[r2SCAN meta-GGA] Li₃AgCu₂P₂S₈ (No. 5): volume = 19.0 A^3/atom
[MACE-MPA-0 (machine-learned potential)] Sc₂SbBi (No. 57): volume = 27.0 A^3/atom
[r²SCAN+rVV10] Co₂MgAl intermetallic (No. 139): volume = 12.0 A^3/atom
[GGA-PBEsol] CaPdSn₂ intermetallic (No. 63): volume = 22.6 A^3/atom
[PET-OMat-S (machine-learned potential)] YScSe2 (R3m): volume = 22.5 A^3/atom
[r2SCAN meta-GGA] LaRhIn2 (Cmcm): volume = 23.2 A^3/atom [expt.: volume 22.85 Å³/atom (diffraction)]
[GGA-PBEsol] Mg₄BC (No. 156): volume = 14.8 A^3/atom
[HSE06 hybrid DFT] NaHClBr (Cm): volume = 27.6 A^3/atom
[MACE-MPA-0 (machine-learned potential)] NbVAu₁₀ intermetallic (No. 12) (remark: not the ground state): volume = 17.9 A^3/atom
[PET-OMat-S (machine-learned potential)] potassium iron ruthenium oxide (K₂FeRuO₆) (No. 166): volume = 12.6 A^3/atom
[r²SCAN+rVV10] potassium gold chloride (K₅AuCl₄) (No. 12): volume = 31.3 A^3/atom
[PET-OMAD-S (machine-learned potential)] platinum zinc germanide (Pt₂ZnGe₂) (No. 164): volume = 16.6 A^3/atom
[r2SCAN meta-GGA] titanium manganese antimonide (TiMnSb) (No. 129): volume = 17.2 A^3/atom
[PET-OMAD-S (machine-learned potential)] Y₃Cu₂ intermetallic (No. 65): volume = 23.1 A^3/atom
[GGA-PBEsol] TiNiAl₅ intermetallic (No. 8): volume = 15.2 A^3/atom
[PET-OMat-S (machine-learned potential)] ZrNiSi (Imm2): volume = 15.1 A^3/atom
[HSE06 hybrid DFT] magnesium silver titanium sulfide (MgAg₂TiS₄) (No. 82): volume = 22.9 A^3/atom
[r2SCAN meta-GGA] LaOCl (No. 129): volume = 19.6 A^3/atom [expt.: volume 19.47 Å³/atom (293 K, diffraction)]
[r2SCAN meta-GGA] TaTiRu₄Rh₂Al₄ (No. 107): volume = 14.0 A^3/atom
[HSE06 hybrid DFT] yttrium nickel telluride (Y₇Ni₂Te₂) (No. 44): volume = 26.6 A^3/atom
[EAM (force field)] Ag₇Al₃ intermetallic (No. 2): volume = 16.8 A^3/atom
[GGA-PBEsol] CeRu₂CP (No. 63): volume = 14.6 A^3/atom
[r2SCAN meta-GGA] GaSiGe₂C₃N (No. 6): volume = 11.4 A^3/atom
[r2SCAN meta-GGA] HfTiNb₂Co₂Si₄ (No. 8): volume = 14.3 A^3/atom
[r2SCAN meta-GGA] platinum sulfide (PtS₂) (No. 58): volume = 18.0 A^3/atom [expt.: PtS2 (P-3m1): volume 18.26 Å³/atom (diffraction)]
[r²SCAN+rVV10] cesium silver chromium telluride (Cs₂Ag₂CrTe₄) (No. 12): volume = 31.9 A^3/atom
[GGA-PBEsol] Ge₄RuP₄ (No. 1): volume = 17.9 A^3/atom
[r2SCAN meta-GGA] La₁₀N₂O₄Se₇S (No. 8): volume = 23.6 A^3/atom
[SevenNet-l3i5 (machine-learned potential)] CsCl-type ZrCo (remark: not the ground state): volume = 16.3 A^3/atom [expt.: volume 16.09 Å³/atom (diffraction)]
[GGA-PBEsol] spinel Sn₃N₄: volume = 13.2 A^3/atom
[PET-MAD-S 1.6 (machine-learned potential)] Hg₅Se₂Te₃ (No. 119): volume = 33.2 A^3/atom
[r2SCAN meta-GGA] FrCsTeCl₆ (No. 216): volume = 33.2 A^3/atom